Simulation summary

La$_3$As$_2$Te (space group P-3m1)
functional: r2SCAN
volume per atom: 31.2 A^3/atom

ScInS$_3$ (space group Cmc2$_1$)
functional: r2SCAN
volume per atom: 24.1 A^3/atom

Y2Ge2O7 (space group P21/c)
functional: r2SCAN
volume per atom: 13.9 A^3/atom
experiment: Y2Ge2O7 (P41212): volume 13.02 Å³/atom (diffraction)

Mg$_2$Ga$_2$SeS$_4$ (space group P-3m1)
functional: r2SCAN+rVV10
volume per atom: 20.6 A^3/atom

CdP$_4$ (cadmium tetraphosphide) (space group P2$_1$/c)
functional: r2SCAN+rVV10
volume per atom: 20.4 A^3/atom
experiment: volume 20.67 Å³/atom (diffraction)

Fe$_3$Co$_4$Ge (space group P4/mmm)
functional: r2SCAN
volume per atom: 11.6 A^3/atom

ordered InAs$_{0.25}$P$_{0.75}$ (space group P-43m)
functional: r2SCAN+rVV10
volume per atom: 26.1 A^3/atom

ZrV$_2$O$_4$ (space group Cmmm)
functional: r2SCAN+U
volume per atom: 11.8 A^3/atom

LaNi5Ge2 (space group Immm)
functional: r2SCAN
volume per atom: 14.6 A^3/atom

alpha-Sr$_2$CrO$_4$
functional: r2SCAN
volume per atom: 12.8 A^3/atom
experiment: Sr2CrO4 (Pna21): volume 14.80 Å³/atom (diffraction)

α-tin tungstate
functional: HSE06
volume per atom: 13.9 A^3/atom
experiment: volume 13.65 Å³/atom (diffraction)

Sc$_4$GeTe$_3$ (space group Cmmm)
functional: r2SCAN+rVV10
volume per atom: 24.2 A^3/atom

Ni$_7$Sn$_8$ (space group P2/m)
functional: r2SCAN
volume per atom: 17.0 A^3/atom

Li$_2$SiO$_3$ (lithium metasilicate) (space group Cmc2$_1$)
functional: r2SCAN+rVV10
volume per atom: 9.7 A^3/atom
experiment: volume 9.83 Å³/atom (298 K, diffraction)

InSnTe$_2$ (space group R-3m)
functional: LDA
volume per atom: 29.3 A^3/atom

Sc$_6$RuTe$_2$ (space group P-62m)
functional: r2SCAN
volume per atom: 22.1 A^3/atom

Cd$_2$GeS$_4$ (space group I-42m)
functional: r2SCAN+rVV10
volume per atom: 24.8 A^3/atom

TmVO4 (space group I41/a)
functional: r2SCAN
volume per atom: 11.3 A^3/atom
experiment: TmVO4 (I41/amd): volume 12.66 Å³/atom (diffraction)

AgS$_2$ (space group Pa-3)
functional: r2SCAN
volume per atom: 19.8 A^3/atom

RbLiZnO$_2$ (space group I-4m2)
functional: r2SCAN+rVV10
volume per atom: 13.8 A^3/atom

bcc iron
functional: r2SCAN
volume per atom: 11.7 A^3/atom
experiment: volume 11.64 Å³/atom (10 K, diffraction)

Cu$_2$CdGeTeSe$_3$ (space group Cm)
functional: r2SCAN+rVV10
volume per atom: 24.1 A^3/atom

Ta$_3$Si$_2$ (space group P4/mbm)
functional: vdW-DF-cx
volume per atom: 15.5 A^3/atom

Ba$_2$ZnSb$_2$ (space group Ibam)
functional: r2SCAN
volume per atom: 36.2 A^3/atom
experiment: volume 35.37 Å³/atom (200 K, diffraction)